First-principles data

Calculations on wurtzite InSb with vdW-DF-C09 yield a cell volume per atom of 35 A^3/atom. In experiments on InSb (F-43m), the volume is 34.12 Å³/atom (diffraction).
With PBE, we obtain for ZrTaCoSi2 in I-4m2 a cell volume per atom of 16 A^3/atom.
With PBE, we obtain for cubic GeTe a cell volume per atom of 27 A^3/atom. In experiments on it, the volume is 27.16 Å³/atom (diffraction).
Calculations on ordered Hf₀.₇₅Zr₀.₂₅N in C2/m (-1% uniaxial strain along [001]) with PET-OMat-S (machine-learned potential) yield a cell volume per atom of 12 A^3/atom.
With MACE-MPA-0 (machine-learned potential), we obtain for Lu2ScAlO6 in P4/mmm a cell volume per atom of 11 A^3/atom.
With LDA, we obtain for ordered Ge₀.₅Si₀.₅C in Pmm2 a cell volume per atom of 11 A^3/atom.
With PBE+D3(BJ), we obtain for As2AlB3N6 in P3m1 (at 2 GPa) a cell volume per atom of 10 A^3/atom.
With PET-OMAD-S (machine-learned potential), we obtain for ScLaSb in I4/mmm a cell volume per atom of 28 A^3/atom.
Calculations on Zn₃Ag₃Ge₂ in Pmm2 with PBE yield a cell volume per atom of 17 A^3/atom.
With PBE, we obtain for WO₃ in P4̄2₁m (+2.4% biaxial strain in the (001) plane) a cell volume per atom of 15 A^3/atom. In the lab, unstrained WO3 (P21/c) shows a volume of 13.22 Å³/atom (diffraction).
With SevenNet-l3i5+D3(BJ) (machine-learned potential), we obtain for 6H-CdI2 in P-3m1 a cell volume per atom of 36 A^3/atom. Measurements on CdI2 (P3m1) find a volume of 35.45 Å³/atom (diffraction).
With CHGNet 0.3.0 (machine-learned potential), we obtain for NbBiLi₂Se₆ in P4/m (at 2 GPa) a cell volume per atom of 26 A^3/atom.